| formula | space group | system | experiment | functional | remark | result |
|---|---|---|---|---|---|---|
| HfPb5C3Ge3 | P3m1 | - | - | PET-OMat-S (machine-learned potential) | without LO-TO splitting | highest optical phonon frequency at Γ 512 1/cm |
| Ti3C2Sn MAX phase | - | - | - | GGA-PBEsol | - | average volume per atom 13.0 Å3/atom |
| MgZnSe2 | P3m1 | +1% uniaxial strain along [1-100], other dimensions held | - | HSE06+SOC | - | computed bandgap energy 2.44 eV |
| ScAlN2 | Pna21 | - | - | r²SCAN | - | formation enthalpy -1.77 eV/atom |
| L12 AuPd3 | - | +2% biaxial strain parallel to (110), zero out-of-plane strain | - | RPBE | doubtful | Fermi-surface average of vF 2.426 10⁵ m/s |
| titanium dioxide | Pca2_1 | with the lattice vectors of HfO2 | unstrained TiO2 (anatase, I41/amd): hole mass = 0.8 m_e | r²SCAN | - | directional harmonic mean hole mass ⟨1/mh*⟩⁻¹ 1.286 mₑ |
| α-quartz silica | - | - | C44 = 57.9 GPa (α-quartz, 298 K, constant electric field), Poisson's ratio = 0.077 (quartz), longitudinal speed of sound = 5900 m/s, or 5.9 km/s (quartz), transverse speed of sound = 4.09 km/s (295 K, Voigt-Reuss-Hill average of measured elastic constants), Debye temperature = 602 K (hexagonal, from elastic constants, from elastic data) | rigid-ion Morse (force field) | - | single-crystal elastic constant C44 49.43 GPa; isotropic Poisson ratio (VRH) 0.105; vL (polycrystal) 5.936 km/s; vt (polycrystal) 3.943 km/s; Debye temperature from elastic wave velocities 550.7 K |
| aluminum nitride | - | - | band gap = 5.9 eV (hexagonal, 293 K) | GW (G0W0 from PBE) | - | computed smallest valence-to-conduction band gap at the same k-point 5.980 eV |
| RbO | F-43m | - | - | GGA-PBEsol | - | DOS near EF (about ±0.2 eV) 4.472 states/eV per atom; Fermi-surface average of vF 0.713 10⁵ m/s; relative energy vs. the P-62m polymorph 763.7 meV per atom |
| TiCoSi | P-62m | - | - | GGA-PBE | without LO-TO splitting | highest optical phonon frequency at Γ 435 1/cm |
| trizinc diantimonide | Pn-3m | - | - | AM05 | doubtful | DOS near EF (about ±0.2 eV) 0.298 states/eV per atom |
| neodymium(III) selenide | P-3m1 | - | - | SevenNet-0 (machine-learned potential) | - | single-crystal elastic constant C44 32.77 GPa; isotropic Poisson ratio (VRH) 0.378; vL (polycrystal) 3.317 km/s; vt (polycrystal) 1.467 km/s; Debye temperature from elastic wave velocities 160.7 K |
| Ag2SrSi2 | I4/mmm | under 2 GPa | - | DFT-LDA | - | DOS near EF (about ±0.2 eV) 0.277 states/eV per atom |
| FeCu5F8 | R-3m | - | - | r²SCAN | - | maximum site-projected spin moment 4.180 Bohr magnetons |
| B2 nickel monoaluminide | - | - | - | SevenNet-0 (machine-learned potential) | without LO-TO splitting | highest optical phonon frequency at Γ 219 1/cm |
| Mn2SbP4 | Pnma | - | - | GGA-PBE | - | maximum site-projected spin moment 1.620 Bohr magnetons |